According to rigid-ion Morse (force field), orthorhombic Zr2TiSiO8 (space group Cmmm) (remark: without LO-TO splitting) has an ω_max(Γ) of 947 cm-1.

At the PBE0@PBE level, tetragonal HfGeZr2O8 (space group P-42m) shows a computed direct gap Eg,dir of 6.604 eV.

According to PBE, PbGe2SiO8 (space group C2) (+1% uniaxial strain along [100]) has an a-axis lattice constant of 7.156 Å, a b-axis lattice constant of 7.090 Å, a unit cell dimension c of 7.750 Å, a density of 4.295 g/cc, a mean nearest-neighbour distance of 1.751 Å and a shortest Si–neighbor distance in the first coordination shell of 1.648 Å.

At the rev-vdW-DF2 level, Mn2Sb2Te5 (space group P-3m1) shows a density of states within about 0.2 eV of the Fermi energy of 0.278 states/eV per atom, a spin polarisation near the Fermi level of 12.83 % and a largest on-site spin moment of 4.128 Bohr magnetons.

According to r²SCAN, cubic RbKPtI6 (space group F-43m) has a computed direct gap Eg,dir of 0.476 eV.

At the EAM (force field) level, dhcp Al shows a volume of 17 Å^3/atom. As measured, Al (Fm-3m) has a volume of 16.60 Å³/atom (diffraction).

According to PET-OMAD-S (machine-learned potential), In3AlSb4 (space group Cm) (Cm order with 38% unlike pairs) has a volume of 33 Å^3/atom.

At the PET-OMAD-S (machine-learned potential) level, anatase (TiO2) (at 2 GPa) shows a volume of 11 Å^3/atom. When TiO2 (I41/amd) at ambient pressure is measured, the volume is 11.17 Å³/atom (diffraction).

At the r²SCAN level, tetragonal Co2NI (space group P-4m2) shows a density of states within about 0.2 eV of the Fermi energy of 0.964 states/eV per atom and a mean Fermi speed of 2.060 10⁵ m/s.

According to MACE-MPA-0 (machine-learned potential), MoGeSi (space group I4mm) (-2.4% biaxial strain in the (110) plane) has a volume of 14 Å^3/atom.

According to r²SCAN, LiNbOH3 (space group P-1) has a density of states within about 0.4 eV of the Fermi energy of 0.129 states/eV per atom.

At the r2SCAN+D3(BJ) level, trigonal Mo4S5Se3 (space group P3m1) ((0001) in-plane biaxial strain of +1%) (remark: without LO-TO splitting) shows an ω_max(Γ) of 461 cm-1.